Computed values

gamma-GaSe in R3m, -2% biaxial strain in the (0001) plane / SevenNet-0+D3(BJ) (machine-learned potential) / energy relative to the unstrained cell: 6.225 meV/atom / mean in-plane stress, positive in tension: -2.079 GPa
osbornite (TiN), +1.5% isotropic strain within the (001) plane / DFT (LDA) / density of states within about 0.2 eV of the Fermi level: 0.407 states/eV per atom / mean Fermi velocity: 7.241 10⁵ m/s / energy relative to the unstrained cell: 9.440 meV/atom / mean in-plane stress, positive in tension: 10.63 GPa
GeSi4C4Sn in P3m1 / r2SCAN+rVV10 / density of states within about 0.2 eV of the Fermi level: 0.120 states/eV per atom
MoSeTe in P-6m2, +1% biaxial strain in the (0001) plane / DFT (LDA) / lowest optical phonon at the zone centre (negative if imaginary): 30.35 cm⁻¹
Si3N2P2 in Pm / DFT (PBE) / mean distance from the Si site to its first shell of neighbours: 1.963 Å
AlInSb2 in Cm / MACE-MPA-0 (machine-learned potential) / volume: 26 Å³/atom
La2O2Se in P-3m1, +1% isotropic strain within the (10-10) plane / DFT (LDA) / calculated band gap: 2.2 eV
spinel Co2CuSe4 / DFT (LDA) / density: 7.114 g/cm³ / mean distance to the nearest neighbour: 2.321 Å / lattice constant a: 9.756 Å / mean distance from the Co site to its 6 nearest neighbours: 2.325 Å
Si2CGe in Cm / RPBE+SOC / density of states within about 0.2 eV of the Fermi level: 0.119 states/eV per atom
PtSi in P63/mmc / DFT (PBEsol) / volume: 16 Å³/atom; vs experiment: PtSi (Pnma): volume = 14.79 Å³/atom (diffraction)
Mo3WS6Se2 in Pm, -1% [010] uniaxial strain / r2SCAN+D3(BJ) (remark: doubtful) / mean electron effective mass: 0.67 m_e
Li4TaBiV2O12 in R3, +2.4% biaxial strain in the (0001) plane / MACE-MPA-0 (machine-learned potential) / energy relative to the unstrained cell: 7.100 meV/atom / mean in-plane stress, positive in tension: 4.296 GPa
Pb2SeTe in P4mm, +0.5% [001] uniaxial strain / DFT (LDA) / energy relative to the unstrained cell: 0.197 meV/atom / uniaxial stress, positive in tension: 0.413 GPa
NiCoSi4 in R-3m, (10-10) plane strained biaxially by +3%, remaining dimensions unchanged / DFT (PBE) / mean distance to the nearest neighbour: 2.339 Å / shortest distance from Co to its first shell of neighbours: 2.318 Å / longest distance from Co to its first shell of neighbours: 2.394 Å
Cr2TiSr4O10 in Imm2 / DFT (r2SCAN) / net magnetic moment: 0.2 μB/atom
AgCd in Pm-3m / PW91 / density of states within about 0.2 eV of the Fermi level: 0.251 states/eV per atom / mean Fermi velocity: 15.62 10⁵ m/s
ZrHfO4 in I-4m2 / DFT (PBEsol) / density: 6.575 g/cm³ / mean distance to the nearest neighbour: 2.061 Å / lattice constant a: 3.994 Å / lattice constant c: 10.56 Å / mean distance from the Zr site to its 6 nearest neighbours: 2.088 Å
GaInSb2 in P3m1 / DFT (PBEsol) / lowest optical phonon at the zone centre (negative if imaginary): 31.18 cm⁻¹
LaYO3 in P3m1, -3.6% biaxial strain in the (11-20) plane / CHGNet 0.3.0+D3(BJ) (machine-learned potential) / energy relative to the unstrained cell: 15.62 meV/atom / mean in-plane stress, positive in tension: -4.943 GPa
AlBN2 in P-6m2 / PBE+D3(BJ) (remark: doubtful) / lattice constant c: 6.212 Å
Al3InP4 in P-43m / GFN1-xTB (tight binding) (remark: without LO-TO splitting) / highest zone-center phonon frequency: 360 cm-1
SnSiO4 in C2/c / rigid-ion Morse (force field) / volume: 18 Å³/atom
Ti2SrBaO6 in P4/mmm, ordering with P4/mmm symmetry, 33% of pairs unlike / HSE03 (remark: doubtful: the cells may differ in a second way, such as a distortion that only some of them made, so their differences needn't come from the stated change) / calculated band gap: 2.9 eV; vs experiment: Ba0.5Sr0.5TiO3 (alloy, Pm-3m): optical gap = 3.05 eV (film, spin-coated at 5500 rpm on Si, annealed at 850 C, Tauc plot from reflectance)
Ni5Fe2Mn in C222, +1% isotropic strain within the (001) plane / DFT (PBEsol) / density of states within about 0.2 eV of the Fermi level: 0.931 states/eV per atom / spin polarisation near the Fermi level: -43.12 % / largest spin moment on one atom: 2.980 μB / energy relative to the unstrained cell: 2.548 meV/atom / mean in-plane stress, positive in tension: 3.712 GPa
epsilon-Ag3Sn in Pmmn, +0.8% biaxial strain in the (010) plane / PBE+SOC / density of states within about 0.2 eV of the Fermi level: 0.283 states/eV per atom
Cr2YLaO6 in R3 / RPBE / net magnetic moment: 0.0 μB/atom
MgZnHg6SeSTe6 in R3m, -0.75% biaxial strain in the (0001) plane / DFT (PBEsol) / strain normal to the (0001) plane: 0.575 %
PbGaCo3Mn3 in P4mm / optB86b-vdW / net magnetic moment: 1.6 μB/atom
Al3YN4 in C2/m / DFT (PBEsol) / volume: 10 Å³/atom
GaAgK2H6 in Fm-3m, P = 9 GPa / PBE+D3(BJ) / density of states within about 0.2 eV of the Fermi level: 0.088 states/eV per atom
Al4FeHgO8 in F-43m / DFT (PBEsol) / formation energy: -2.4 eV/atom
InCo6GaN2 in P4/mmm / DFT (PBEsol) / volume: 10 Å³/atom